1. Ta2BaO6 [P4/mmm, tetragonal]: r2SCAN mass per unit volume 7.77 g/cc, cohesion energy 7.12 eV per atom; vs measured: Ta2BaO6 (hexagonal, P6/mmm): density 7.65 g/cm³ (experimental density)
2. RhYTe [F-43m, cubic]: r2SCAN+rVV10 modulus of rigidity 50 GPa, Young's modulus of elasticity 131 GPa
3. CdGe6Te7 [R3], temperature: 600, bands: hse06, carriers: holes, doping: 19: AMSET without the carriers' screening of phonons (r2SCAN's bands fitted to HSE06's, with spin-orbit coupling) Fröhlich scattering rate for holes in the pristine material at 600 K 48.7 per ps, AMSET-predicted Seebeck coefficient α at n_h = 10¹⁹ cm⁻³ and T = 600 K 402 uV/K
4. ThMg2SiN4 [P3121, trigonal]: r2SCAN magnetic moment 0.0 μB/atom
5. Pb4BaO5 [P4/n, tetragonal]: HSEsol ΔH_f -1.4 eV per atom
6. CsTlZnSiTe4 [C2/c]: HSE06 average volume per atom 39 Å^3/atom
7. Al6Co5Fe5Si4 [P4/m, tetragonal]: r2SCAN compression modulus 216 GPa
8. SiC [P6cc, hexagonal]: r2SCAN maximum thickness-extensional electromechanical coupling k_t² 0.4 %, piezoelectric charge coefficient d_33 along the direction of its maximum 1.0 pC/N, maximum longitudinal piezoelectric stress coefficient 0.41 C m⁻², maximum effective transverse piezoelectric coefficient e31,f 0.23 C m⁻², largest g_33 over all crystal orientations 11.9 mV m/N, largest ratio of the squared effective piezoelectric coefficient e31,f to the absolute permittivity 0.6 GPa
9. Sn2CuKTe3 [P63mc, hexagonal]: HSEsol computed direct gap E_g^dir 1.01 eV, computed band gap including spin-orbit coupling 0.81 eV, mass per unit volume 5.64 g/cc, formation energy with respect to competing phases 22 meV per atom
10. AlB2-type BeB2: r2SCAN average volume per atom 7 Å^3/atom
11. MoSe2 [R3m, rhombohedral]: HSE06+D3 total (electronic + ionic) dielectric constant 14; vs measured: MoSe2 (2H, P63/mmc): static permittivity 17.8 (in the basal plane, infrared reflectivity)
12. Cr9C7N2(011) surface [Amm2, orthorhombic], spin polarization neglected: r2SCAN surface energy 3.8 J/m2
13. cubic double perovskite TaAlSr2O6, gap: own: MPB, on r2SCAN shortest anomalous-dispersion wavelength λ_min of a waveguide 658 nm
14. ordered Bi3Sb1.5As0.5 [R3m, rhombohedral]: HSE06+D3 average volume per atom 30 Å^3/atom
15. Bi2ZnK4 [R-3m, rhombohedral]: HSE06+D3 computed direct gap E_g^dir 1.13 eV, mass per unit volume 3.65 g/cc, formation energy with respect to competing phases 45 meV per atom
16. InF3 [Cmcm, orthorhombic], temperature: 300: r2SCAN largest principal value of the r2SCAN BTE lattice thermal conductivity tensor at 300 K 2.56 W/m·K, directionally averaged lattice thermal conductivity κ_l at 300 K for a monoisotopic composition (Peierls–Boltzmann equation, r2SCAN) 2.12 W/m·K, Γ_4ph/Γ_total of heat-carrying phonons at 300 K (r2SCAN, BTE) 22.5 %, Λ_50 at 300 K (phonon BTE, r2SCAN) 11.2 nm, κ_L along a at 300 K (BTE, r2SCAN) 2.07 W/m·K, phonon thermal conductivity along b at 300 K from r²SCAN Boltzmann transport calculations 1.74 W/m·K
17. In3ZnHo2 [P3m1, trigonal]: r2SCAN mass per unit volume 8.71 g/cc, formation energy with respect to competing phases 6 meV per atom, density of states at the Fermi level 0.36 per eV per atom
18. Cd4AsPI2 [Pc, monoclinic]: HISS computed HISS band gap 2.15 eV, computed difference between the lowest direct and fundamental band gaps (E_dir − E_g) in HISS 0.00 eV
19. La4BaSi3O13 [P63, hexagonal], plane: (0 0 1), along: 1 0 0: r2SCAN ideal shear strength 6.3 GPa, shear strain corresponding to the ideal shear strength 15 %
20. InZn2AgS4 [I-4, tetragonal]: HSE06 computed direct gap E_g^dir 2.10 eV, mass per unit volume 4.51 g/cc, formation energy with respect to competing phases 13 meV per atom
21. Bi2InNi3Zr2Y [Imm2, orthorhombic], temperature: 900, bands: hse06, carriers: electrons, doping: 19: strained cells' stresses (r2SCAN+rVV10) longitudinal modulus used as AMSET input 197 GPa
22. CdZn3Se4 [C2]: HSE06 computed E_gap 2.2 eV; vs measured: CdZn3Se4 (alloy, F-43m): band gap 2.46 eV (film, 15 K, photoluminescence)
23. AuS [C2/m, monoclinic], temperature: 600, bands: hse06, carriers: holes, doping: 19: perturbation theory (r2SCAN) ion-clamped dielectric constant passed to AMSET 11.0
24. TiNbCN [R3m]: r2SCAN magnetic moment 0.0 μB/atom